Simulation summary

Within LDA, SnIBr₂ (C2/m) (ε_biax = -3% in the (001) plane, all other strains zero) is found to have a calculated smallest direct gap of 1.193 eV. Zr2PtS6 (C2/m) (at 6 GPa) was studied in optB88-vdW, where its calculated smallest direct gap equals 0.646 eV. SrO₂ (Pnma) was studied in DD-RSH-CAM, where its calculated smallest direct gap equals 7.393 eV. Within HSE06+D3(BJ), ordered Sb₂Se₁.₂₅S₀.₂₅Te₁.₅ (Cm) (under uniaxial strain of +3% in the [100] direction) is found to have a calculated smallest direct gap of 0.756 eV. Within PBEsol, NaLaZr₂O₆ (R3) (uniaxially strained by -2.25% along [11̄00], zero transverse strain) is found to have a calculated smallest direct gap of 4.073 eV. Within r2SCANh, Al₃BAs₃Sb (Amm2) is found to have a calculated smallest direct gap of 1.491 eV. SrZrSbAsO8 (Cm) was studied in vdW-DF3-opt1, where its calculated smallest direct gap equals 2.932 eV. GeS (Amm2) (lattice parameters set to SnS values) was studied in HSE06, where its calculated smallest direct gap equals 1.024 eV and its median energy of the optical transitions equals 3.922 eV. Experimentally, unstrained GeS (Pnma) has a smallest direct gap of 1.6 eV (single crystal, room-temperature absorption). Within HSE06, ordered Y₃Sc₀.₅In₀.₅N₄ (P2/m) (-1% equibiaxial strain in (100)) is found to have a calculated smallest direct gap of 1.448 eV. Within PBEsol+SOC, KLuTe2 (R-3m) is found to have a calculated smallest direct gap of 1.749 eV. Within r2SCANh, C10H16N2O8Pd (P1) (at 0.5 GPa) is found to have a calculated smallest direct gap of 3.845 eV. Within HSE06, wolframite-type GaTaO₄ (+1% equibiaxial strain in (001)) is found to have a calculated smallest direct gap of 5.404 eV, an energy relative to the unstrained cell of 2.429 meV/atom and a mean in-plane stress, positive in tension of 3.609 GPa.